Computed values

With r2SCAN+rVV10, we obtain for TmSb (F-43m) a largest single-site spin moment (m_max) of 1.675 μ_B and a total energy with respect to the NaCl-type structure of 703.1 meV/atom.
With DFT (PBEsol), we obtain for NiAs-type MoN (P6₃/mmc, No. 194) (biaxial ε∥ = +1.6%, (11-20) plane) an atomic volume of 10.0 Å^3/atom. In experiments on unstrained MoN (P63mc), the volume is 10.01 Å³/atom (diffraction).
With DFT (PBEsol), we obtain for orthorhombic Ca₃PSb (Pmm2, No. 25) ((010) in-plane biaxial strain of -2.25%, no out-of-plane cell relaxation) a strain energy of 7.285 meV/atom and an avg. in-plane stress (+ = tension) of -1.529 GPa.
Calculations on CrVO4-type TiSiO₄ with PBE+U yield a total energy with respect to the F-43m structure of 7.82 meV/atom.